Calculated properties

formula; symmetry; method; bulk resistivity at room temperature [μΩ-cm]; lab value
cubic MgPd2Cu; Fm-3m; r²SCAN; 3.3; -
ScAsTe; P4/nmm; r²SCAN; 44.1; -
merenskyite (palladium ditelluride); -; r²SCAN; 23.4; resistivity 23 μΩ cm (single crystal, 295 K, electrical transport)
tetragonal Pd5HgSb; P4/mmm; r²SCAN; 8.6; -
trigonal LiYNi2As2; P-3m1; r²SCAN; 20.8; -
trigonal Li2PdPt; P-3m1; r²SCAN; 4.2; -
rhombohedral Li2BaMg2Si2; R-3m; GGA-PBEsol; 65.3; -
LiPt2In; I4/mmm; GGA-PBEsol; 4.2; -